Co2PdNi2 (R-3m) was studied in EAM (force field), where its min. optical phonon freq. at Γ (imag. as negative) equals 68.04 cm⁻¹.
Bi2Pb2Se5 (P-3m1) was studied in r²SCAN+rVV10, where its V/N equals 29.0 A^3/atom.
Pb4SSe2Te (C2/m) (-1% axial strain in the [010] direction) was studied in PBE (remark: doubtful), where its directionally averaged hole effective mass (harmonic mean) equals 0.113 m_0.
orthorhombic BaO3Ti ((001) in-plane biaxial strain of +1%) was studied in rigid-ion Morse (force field) (remark: doubtful), where its V/N equals 13.0 A^3/atom. When unstrained BaO3Ti (Amm2) is measured, the volume is 12.87 Å³/atom (diffraction).
O3Pr2 (P-3m1) was studied in PBEsol, where its a equals 3.780 Å, its lattice parameter c equals 5.858 Å, its volumetric mass density equals 7.554 g/cc, its mean nearest-neighbour distance equals 2.342 Å, its min. O–1NN distance equals 2.277 Å and its maximum first-shell O–neighbour separation r_max equals 2.604 Å. Measurements on it find a = 3.851, c = 5.996 Å (hexagonal La2O3 type) and a density of 6.9 g/cm³ (hexagonal, 298 K).
CoCuNiPt (Pmmm) was studied in PBEsol, where its volumetric mass density equals 13.09 g/cc, its mean nearest-neighbour distance equals 2.555 Å, its a equals 3.580 Å, its unit-cell parameter b equals 3.647 Å, its lattice parameter c equals 3.657 Å and its ⟨d⟩ from the Cu site to its 12 NNs equals 2.565 Å.
Within PBE, a two-dimensional (2D) nanosheet of SZn is found to have an EA of 3.52 eV.
Within PBEsol, Ir2Si (P63/mmc) is found to have a min. optical phonon freq. at Γ (imag. as negative) of -149.5 cm⁻¹.
cubic SrTiO3 (Pm-3m) (-0.75% biaxial strain in the (001) plane) was studied in GW (G0W0 from PBE), where its calculated smallest direct gap equals 3.687 eV. As measured, unstrained SrTiO3 (cubic perovskite, Pm-3m) has a smallest direct gap of 3.77 eV (single crystal, 300 K, spectroscopic ellipsometry).
PbSi5 (P2/m) was studied in PET-OMAD-S (machine-learned potential), where its min. optical phonon freq. at Γ (imag. as negative) equals 33.47 cm⁻¹.
Within SevenNet-0 (machine-learned potential), LaNaO6Ti2 (I-42m) (-2.25% axial strain in the [001] direction) is found to have a V/N of 11.7 A^3/atom.
SnSi4C5 (R3m) (+4.5% biaxial strain in the (0001) plane) was studied in GFN1-xTB (tight binding), where its V/N equals 12.5 A^3/atom.
1T-HfSe2 (P-3m1) ((0001) in-plane biaxial strain of -3%, no out-of-plane cell relaxation) was studied in LDA, where its strain energy equals 20.32 meV/atom and its mean biaxial stress (tension positive) equals -4.593 GPa.
Within MACE-MPA-0 (machine-learned potential), Co2Cu (I4/mmm) is found to have a V/N of 11.3 A^3/atom.
Within PBE+U, KMn2NaO3 (P212121) is found to have an a of 6.589 Å, a unit-cell parameter b of 6.602 Å and a lattice parameter c of 9.928 Å.
AsGa3InP3 (P3m1) was studied in PBEsol, where its incompressibility equals 75 GPa.
Cd2Co3N2Ni3 (Pmmm) (+3% axial strain in the [100] direction) was studied in PET-OMat-S (machine-learned potential), where its strain energy equals 6.651 meV/atom and its uniaxial stress (+ tensile, − compressive) equals 6.094 GPa.
Within PET-OMat-S (machine-learned potential), Sr2MoNbO6 (P4/mmm) is found to have a V/N of 13.7 A^3/atom.
N6NbTa2V3 (P-6) ((0001) in-plane biaxial strain of +3%) was studied in vdW-DF-C09, where its calculated band-gap energy equals 0.00 eV.
A two-dimensional (2D) nanosheet of ordered In0.5Ga0.5Se was studied in PBEsol (remark: doubtful), where its E_vac − E_VBM equals 5.85 eV.
hexagonal CsMgCl3 (P63/mmc) (-1.5% biaxial strain in the (0001) plane) was studied in HSE06, where its calculated smallest direct gap equals 6.571 eV. As measured, unstrained CsMgCl3 (P63/mmc) has a band gap of 8.5 eV.
Within PET-OMAD-S+D3(BJ) (machine-learned potential), I4Zr (C2/c) ((001) in-plane biaxial strain of -2.25%, no out-of-plane cell relaxation) is found to have a strain energy of 5.280 meV/atom and a mean biaxial stress (tension positive) of -1.203 GPa.
tsumoite (BiTe) was studied in PBE+D3(BJ), where its incompressibility equals 41 GPa.
S2SeSn3 (P-3m1) was studied in WC (remark: doubtful: it includes the strain energy of another functional's geometry), where its E_f equals -0.44 eV per atom.
Within PBE, BiK2O6Ta (Fm-3m) (remark: doubtful: the gap is so narrow that the bands may be inverted) is found to have a conduction-band effective mass of 0.25 m_0.
LiSbO2 (Pmma) (+3% biaxial strain in the (001) plane) was studied in HSE06@PBE, where its calculated smallest direct gap equals 2.925 eV.
Al8CoCu3 (C2) ((001) in-plane biaxial strain of +1%) was studied in PET-MAD-S 1.6 (machine-learned potential), where its V/N equals 14.3 A^3/atom.
O3PdSr2 (Immm) ((100) in-plane biaxial strain of +0.75%) was studied in r2SCAN (remark: without LO-TO splitting), where its highest phonon wavenumber at q = 0 (without LO–TO splitting) equals 597 cm⁻¹.
ordered In0.5Ga0.5N (Cm) (-3% axial strain in the [001] direction) was studied in revPBE+D3(BJ), where its conduction-band effective mass equals 0.08 m_0.
SrInSi2 (P4/mmm) (at 0.5 GPa) was studied in PET-OMat-S (machine-learned potential), where its V/N equals 22.6 A^3/atom.
A two-dimensional (2D) nanosheet of Sb2Se3 was studied in r²SCAN+D3(BJ), where its E_vac − E_VBM equals 5.44 eV.
Within revPBE, ScAu2 (I4/mmm) is found to have a min. optical phonon freq. at Γ (imag. as negative) of 95.82 cm⁻¹.